Simulation summary

Cu₁₉O₁₀ (P2/m) by r2SCAN+U+rVV10 -> formation energy ΔEcp relative to the most competing phases 28 meV atom⁻¹
ScMoO₂ (C2/c) by r2SCAN+U -> ΔHf -2.6 eV atom⁻¹
ordered Ga₀.₅Al₀.₅SiCN (Pm) by DFT-r2SCAN -> shallow-donor binding energy in the hydrogenic effective-mass approximation 56.9 meV, hydrogenic donor radius 12.4 Å, ε_static (point-charge screening) 10.2
La₃Ge₂Si (Cmcm) by DFT-r2SCAN -> maximum local magnetic moment 0.15 Bohr magnetons, magnetization 0.00 T, Fermi-level spin polarization magnitude 0.00 %, energy of the lowest non-ferromagnetic order relative to the ferromagnetic state -11 meV per magnetic atom
SrNiO₂ (P2₁/c), spin polarisation off by DFT-r2SCAN -> cell volume per atom 14 Å3/atom; vs measured: SrNiO2 (Cmcm): volume = 14.34 Å³/atom (diffraction)
Sc3Ru2GaGe2 (Cmcm) by DFT-r2SCAN -> shear modulus μ 54 GPa, Young's modulus (Y) 141 GPa
Cu₃ScS₃ (P6₃/mmc) by DFT-r2SCAN -> density ρ 4.77 g/cm3, formation energy ΔEcp relative to the most competing phases 85 meV atom⁻¹, cohesive energy of the solid 4.37 eV atom⁻¹, D(EF) 0.40 per eV per atom
NbNi₈(211) (I4/mmm) by DFT-r2SCAN -> surface formation energy 2.5 J m-2
CsAlGeO4 (Pma2) by DFT-r2SCAN -> shear modulus μ 23 GPa, Young's modulus (Y) 60 GPa
SrCaBiTaO6 (P21) by DFT-r2SCAN -> cell volume per atom 14 Å3/atom
CaIr₂Al₂(101) (I4/mmm) by DFT-r2SCAN -> WF 3.0 eV
Y2AlC (P63/mmc) by DFT-r2SCAN -> density ρ 4.07 g/cm3, formation energy ΔEcp relative to the most competing phases 209 meV atom⁻¹, cohesive energy of the solid 5.19 eV atom⁻¹, D(EF) 0.63 per eV per atom